Simulation summary

Q: What does SevenNet-0 (machine-learned potential) give for zircon-type LuVO4 (I41/amd) (+0.5% uniaxial strain along [110])?
A: The V/N is 13.1 Å³ per atom.
Experiment gives unstrained LuVO4 (I41/amd) a volume of 12.80 Å³/atom (298 K, diffraction).

Q: What does PET-MAD-S 1.6+D3(BJ) (machine-learned potential) give for rhombohedral CO2 (R-3c) (under an applied pressure of 1 GPa)?
A: The V/N is 13.1 Å³ per atom.
As measured, CO2 (Pa-3) at ambient pressure has a volume of 14.82 Å³/atom (150 K, diffraction).